TaAgGa (P4/nmm) / AM05 / DOS within ~0.2 eV of E_F: 0.539 states/eV per atom
rhombohedral Ca2GaIO6 (R3, no. 146) / LC-ωPBE / stiffness matrix element C33: 66.44 GPa / stiffness matrix element C44: 28.52 GPa / Poisson's ratio (Voigt–Reuss–Hill average): 0.277 / speed of sound (longitudinal, polycrystalline): 4.992 km s⁻¹ / shear sound speed (polycrystalline): 2.773 km s⁻¹ / θ_D from elastic constants: 372.6 K
monoclinic RbAsS2 (Cc, no. 9) / LDA / volume: 29.0 Å^3/atom
Mo4STe7 (P3m1) / BEEF-vdW / E_f: -0.29 eV/atom
monoclinic TaMnCrS6 (Cm, no. 8) / HSE06 / magnetization M: 0.67 μ_B/atom
monoclinic LuBrI2 (P21/m, no. 11), -0.75% biaxial strain in the (010) plane / HSE06+D3(BJ) / calculated min. direct gap: 3.326 eV / E_strain: 0.348 meV atom⁻¹ / ⟨σ_∥⟩ (tension positive): -0.221 GPa
triclinic MgIn2SeS3 (P1, no. 1) / PBEsol / volume: 25.6 Å^3/atom
hexagonal Y2S (P63mc, no. 186) / PBEsol / volume: 25.1 Å^3/atom
Zr2N2O (I4/mmm), +1.6% biaxial strain in the (001) plane / r2SCAN / calculated min. direct gap: 2.220 eV
cubic Ti2MoRu (Fm-3m, no. 225) / LAK / DOS within ~0.2 eV of E_F: 1.014 states/eV per atom / average Fermi velocity: 4.494 10⁵ m/s
trigonal In2Al2PSb3 (P3m1, no. 156) / HSE06 / calculated band-gap energy: 0.27 eV
orthorhombic Co2Ni2GaHg3 (Fmmm, no. 69) / MACE-MPA-0 (machine-learned potential) / isotropic shear modulus μ (Hill approximation): 32.77 GPa / Hill-averaged Young's modulus: 90.31 GPa / highest Γ-point phonon frequency of the simulation cell: 200.8 cm⁻¹ / Poisson's ratio (Voigt–Reuss–Hill average): 0.378 / speed of sound (longitudinal, polycrystalline): 3.656 km s⁻¹ / shear sound speed (polycrystalline): 1.619 km s⁻¹
trigonal InGa2Al3As6 (P3m1, no. 156) / r2SCAN+D3(BJ)-ATM (remark: doubtful) / mean high-frequency relative permittivity: 9.634 / isotropically averaged refractive index n(λ → ∞): 3.104
B1 InN, +1% uniaxial strain along [111] / PBEsol / lowest Γ-point phonon frequency excluding acoustic modes (imaginary reported as negative): 270.2 cm⁻¹
trigonal Ca3Zn5O8 (P3m1, no. 156) / r2SCAN / E_f: -2.07 eV/atom
ZrV2N3 (R32) / SCAN+rVV10 (remark: doubtful: it includes the strain energy of another functional's geometry) / E_f: -1.42 eV/atom
Cs2Y2S3Te (P3m1), -1.5% biaxial strain in the (0001) plane / r2SCAN / E_strain: 3.838 meV atom⁻¹ / ⟨σ_∥⟩ (tension positive): -1.332 GPa
NaLaIn2Br6 (R3) / r2SCAN (remark: without LO-TO splitting) / highest phonon wavenumber at q = 0 (without LO–TO splitting): 159 cm⁻¹
Ca2PdO4 (Cmmm) / vdW-DF3-opt2 / volume: 14.3 Å^3/atom
monoclinic CsPdI3 (C2/m, no. 12) / SevenNet-0 (machine-learned potential) (remark: doubtful: it relaxed to a cell whose proportions differ from the given one's by over 8%) / lowest Γ-point phonon frequency excluding acoustic modes (imaginary reported as negative): 14.42 cm⁻¹
TiTaNi (Fmmm) / HSE12+SOC / DOS within ~0.2 eV of E_F: 0.616 states/eV per atom
cubic Au (Fm-3m, no. 225), -3% uniaxial strain along [001] / PBEsol (remark: doubtful: the k-mesh, or the interpolation on it, may be too coarse) / volume: 17.0 Å^3/atom; vs observed: unstrained Au (Fm-3m): volume = 16.88 Å³/atom (293 K, diffraction)
Pd4PtAg4 (I4/mmm) / PET-OMat-S (machine-learned potential) (remark: without LO-TO splitting) / highest phonon wavenumber at q = 0 (without LO–TO splitting): 168 cm⁻¹
orthorhombic TiRuAl4 (Amm2, no. 38) / HSE06 / calculated band-gap energy: 0.00 eV